DFT results

Calculations on CsCl-type TiFe with the RPA on formation and cohesion (on r2SCAN's orbitals) yield a cohesive energy in the random-phase approximation of 4.76 eV per atom.
Calculations on FeSn2 (iron distannide) (space group No. 140) with PBE yield a volume per atom of 19.1 Å³ per atom. Experiment gives it a volume of 18.92 Å³/atom (295 K, diffraction).
Calculations on cubic perovskite thallium manganese chloride (space group No. 221) (transition: Néel) with r2SCAN linear response, mean field yield a molecular-field Néel point from a linear-response calculation of 203 K.
Calculations on MnO (manganese monoxide) (space group No. 136) with r2SCAN+U yield a magnetic moment of 0.00 Bohr magnetons per atom.
Calculations on Li2BaCl4 (space group I422) with r2SCAN yield an E_f of -2.40 eV per atom.
Calculations on Ni2In-type MnCoSi (space group No. 194) with r2SCAN yield an E_f of -0.37 eV per atom.
Calculations on Cs3Co5Fe2Se10 (space group No. 119) with r2SCAN yield a D_calc of 5.13 g cm⁻³, an E_hull (compound itself excluded from the hull) of 89 meV/atom, an energy of cohesion of 3.61 eV per atom and a total density of states (TDOS) at E_F of 0.20 per eV per atom.
With r2SCAN, we obtain for Ba2CuTeO6 (space group No. 139) an E_f of -2.00 eV per atom.
With r2SCAN, we obtain for L10 MnPd (space group No. 123) a D_calc of 9.12 g cm⁻³, an E_hull (compound itself excluded from the hull) of -82 meV/atom, an energy of cohesion of 4.21 eV per atom and a total density of states (TDOS) at E_F of 0.11 per eV per atom.
Calculations on Mn2OCl4 (space group No. 141) with r2SCAN+U yield a volume per atom of 21.7 Å³ per atom.
With r2SCAN, we obtain for ZnAc2HfO6 (space group No. 87) an E_f of -3.32 eV per atom.
Calculations on T′-La2CuO4 (space group I4/mmm) with r2SCAN yield a magnetic moment of 0.00 Bohr magnetons per atom.
Calculations on MnNiAs (space group F-43m) with r2SCAN yield a magnetic moment of 1.34 Bohr magnetons per atom.
With r2SCAN, we obtain for SrH2SiO4 (space group No. 122) a calculated VBM–CBM gap of 6.22 eV.
Calculations on LiNbO3-type FeScO3 (space group No. 161) with r2SCAN+U yield an E_f of -2.79 eV per atom.
Calculations on full-Heusler Co2TiGe with r2SCAN yield a lattice mismatch strain with GaAs(111) for the best simple match that retains symmetry of 2.4 %.